Simulation summary

Within r2SCAN meta-GGA, orthorhombic Ag$_3$TeSe$_4$ (space group Cmmm) (+1% axial strain in the [001] direction) is found to have a mean atomic volume of 22.1 Å3/atom. Within r2SCAN meta-GGA, orthorhombic TaVGe (space group Imma) is found to have a D(E) averaged from about 0.2 eV below to about 0.2 eV above E$_F$ of 0.646 states/eV per atom. NiSeO4 (space group Cmcm) was studied in HISS (remark: not the ground state), where its mean atomic volume equals 11.7 Å3/atom. In the lab, NiSeO4 (Cmcm) shows a volume of 11.58 Å³/atom (diffraction). triclinic C$_{12}$H$_8$N$_2$Se$_4$ (space group P$\bar{1}$) was studied in rVV10, where its heat of formation equals 0.11 eV/atom. Within r2SCAN meta-GGA, trigonal MgCdHg$_2$Se$_4$ (space group P3m1) (-2% (0001) biaxial strain) is found to have a mean atomic volume of 28.0 Å3/atom. rhombohedral Be$_2$Mg$_5$S$_4$Se$_3$ (space group R3m) was studied in DFT (PBEsol), where its heat of formation equals -1.15 eV/atom. rhombohedral RuPdSi$_4$ (space group R$\bar{3}$m) was studied in optB88-vdW, where its D(E) averaged from about 0.2 eV below to about 0.2 eV above E$_F$ equals 0.360 states/eV per atom. Within HISS, monoclinic Zr$_4$HfAlN$_6$ (space group C2/m) is found to have a D(E) averaged from about 0.4 eV below to about 0.4 eV above E$_F$ of 0.195 states/eV per atom.